Crystal  Symmetry  System  experimental value  Method  Remark  Result
Mg₇SeTe₆  No. 166  -  -  DFT-PBE  -  electron effective mass m* 0.22 m_0
Hf₃Zr₃Al₆C₁₀  No. 156  +4.5% equibiaxial strain in (112̄0)  -  DFT-r2SCAN  doubtful  energy relative to the unstrained structure 64.04 meV per atom
YScO₃  No. 167  -  -  DFT-PBE  doubtful: it includes the strain energy of another functional's geometry  enthalpy of formation -3.46 eV atom⁻¹
NaAlSi  No. 129  +1.5% equibiaxial strain in (001)  -  DFT-PBEsol  without LO-TO splitting  maximum zone-center phonon frequency (no LO-TO splitting) 387 cm-1
MoPt2-type VNi₂  -  -1% [010] uniaxial strain  unstrained VNi2 (Immm): volume = 11.57 Å³/atom (diffraction)  MEAM (force field)  doubtful: it relaxed to a cell whose proportions differ from the given one's by over 8%  volume per atom 12.1 Å³ per atom
Li2O  Fm-3m  +0.8% biaxial strain in the (111) plane  unstrained Li2O (Fm-3m): volume = 8.19 Å³/atom (diffraction)  rigid-ion Morse (force field)  -  volume per atom 8.3 Å³ per atom
In₂Ga₃AlN₆  No. 156  -  -  DFT-PBE  -  hole effective mass (harmonic mean over directions) 0.401 m_0
Cd₃Al₂Pb₃C₂  No. 187  at 3 GPa  -  DFT-r2SCAN  -  length of lattice vector a 4.016 Å; c lattice constant 15.79 Å; crystallographic density Dx 7.810 g/cm³; average nearest-neighbor distance 2.411 Å; average distance from the Pb site to its first coordination shell 2.312 Å